First-principles data

CsYHgSe3 (Cmcm) was studied in r2SCAN, where its lowest Γ-point phonon frequency excluding acoustic modes (imaginary reported as negative) equals 30.89 1/cm, its average lattice thermal conductivity at 300 K equals 0.883 W m-1 K-1 and its directionally averaged lattice thermal conductivity at 300 K without isotope scattering equals 0.887 W m-1 K-1.
LiAgF2 (P63/mmc) was studied in PET-MAD-S 1.6 (machine-learned potential), where its E_f equals -2.2 eV/atom.
orthorhombic HgP2 (No. 33) was studied in DD-RSH-CAM, where its calculated minimum direct energy gap equals 1.960 eV.
WAlO4 (C2/m) (+0.5% biaxial strain in the (010) plane) was studied in r2SCAN (remark: without LO-TO splitting), where its maximum zone-center phonon frequency (no LO-TO splitting) equals 883 1/cm.
monoclinic PtSSe (No. 12) (+1.2% biaxial strain in the (100) plane) was studied in vdW-DF-cx, where its calculated Eg equals 0.4 eV.
Y3N2 (C2/m) was studied in HSE06, where its V/N equals 18 Å^3/atom.
Within HSE06, trigonal Ta2HfSi2C5 (No. 156) is found to have a V/N of 13 Å^3/atom.
In the lab, ZrN (Fm-3m) shows a plasma energy of 8.08 eV (film, Drude-Lorentz fit to a published dielectric function), a plasma energy of 7.66 eV (film, 295 K, Drude-Lorentz fit to published optical spectra) and a plasma energy of 8.07 eV (film, 295 K, Drude-Lorentz fit to published optical spectra). Within r2SCAN, rock-salt ZrN (Fm-3m) (-1.2% uniaxial strain along [001]) is found to have a DOS within ~0.2 eV of EF of 0.322 states/eV per atom, an avg. Fermi velocity vF of 10.42 10⁵ m/s, a Drude plasma energy ħω_p averaged over directions of 8.954 eV, an in-plane Drude plasma frequency of 8.917 eV, a c-axis Drude plasma frequency of 9.029 eV and a product of resistivity and electron mean free path, averaged over directions of 6.663 10⁻¹⁶ Ω m².
Within HSE06, PdCuZn2 (P4/mmm) is found to have a DOS within ~0.2 eV of EF of 0.284 states/eV per atom and an avg. Fermi velocity vF of 9.789 10⁵ m/s.
tetragonal ZrCrAu8 (No. 83) (on the lattice of ZrTiAu8) was studied in WC, where its DOS within ~0.2 eV of EF equals 0.415 states/eV per atom and its maximum local spin moment equals 3.537 μ_B.
Within AM05, triclinic BaB2ZrS3O3 (No. 1) is found to have a calculated minimum direct energy gap of 2.411 eV.
Within MS0, orthorhombic GaAlPSb (No. 25) (+3% biaxial strain in the (010) plane) is found to have an E_strain of 23.15 meV atom⁻¹ and a mean biaxial stress (tension positive) of 4.180 GPa.
orthorhombic InAlPAs (No. 17) was studied in PBEsol, where its G_Hill equals 35.05 GPa, its VRH Young's modulus equals 90.09 GPa, its Poisson's ratio (Voigt–Reuss–Hill average) equals 0.285, its empirically estimated Vickers hardness equals 5.292 GPa and its isotropic aggregate VP equals 5.221 km/s.
Cd3ZnSe4 (I-42m) was studied in r²SCAN+rVV10, where its calculated minimum direct energy gap equals 1.101 eV.
Within r2SCAN, beta1-Cu3Al (+1% uniaxial strain along [001]) (remark: doubtful: the k-mesh, or the interpolation on it, may be too coarse) is found to have an E_strain of 0.383 meV atom⁻¹ and a longitudinal stress in uniaxial tension (+) or compression (−) of 0.638 GPa.
Within r²SCAN+rVV10, tetragonal SrPb3O4 (No. 107) is found to have an electron band mass of 0.43 m0.